Computed values

We ran GGA-PBEsol on Ga(Si) (next to 4 Ge) in Sn2Si4C3Ge3 (Pmm2) (1 of 8 replaced) and found that its N(E) within ~0.4 eV of EF is 0.110 states/eV per atom.

We ran vdW-DF-C09 on Zr(La) in LaAu (Cmcm) (1 of 12 replaced) (remark: doubtful: it includes the strain energy of another functional's geometry) and found that its substitution energy E_sub is 1.07 eV.

We ran PET-OMat-S (machine-learned potential) on Pt10Cd2AsP (I4/mmm) and found that its transverse wave speed cT in a polycrystalline solid is 1.762 km/s and its Debye temperature (elastic) is 232.8 K.

When Y4O4TeSe (Cmmm) is calculated with MACE-MPA-0 (machine-learned potential), the compression modulus is 71 GPa.

When Al3Ga2P3As2 (Cm) is calculated with GGA-PBE, the cell volume per atom is 21.9 Å³ per atom.

We ran r2SCAN+D3(BJ)-ATM on zincblende mercury selenide and found that its compression modulus is 52 GPa. Experiment gives HgSe (F-43m) a bulk modulus of 50 GPa.

When the (010) surface of PtPdGe2 (Pmc21) (12.3 Å film) is calculated with r²SCAN, the N(E) within ~0.2 eV of EF is 0.449 states/eV per atom.

When Mg2CrMoO8 (Amm2) is calculated with GGA-PBE (remark: doubtful: it includes the strain energy of another functional's geometry), the ΔEf is -2.15 eV/atom.

We ran GGA-PBEsol on the (110) facet of gallium phosphide (3.8 Å thick) and found that its E_vac − E_VBM is 5.57 eV. In experiments on the (110) surface of GaP (F-43m), the ionisation energy is 6.01 eV ((110) face).

When the (001) facet of CdSbS2Cl (Pnma) (6.4 Å thick) is calculated with MS2, the calculated band gap Eg is 1.42 eV.

When the (100) facet of calcium metatantalate (P42/mnm) (9.8 Å thick) is calculated with GGA-PBE, the E_vac − E_VBM is 7.53 eV.

When the (001) facet of C11b molybdenum disilicide (3.9 Å thick) is calculated with rVV10, the work function φ is 4.49 eV. When MoSi2 (I4/mmm) is measured, the work function is 4.5 eV.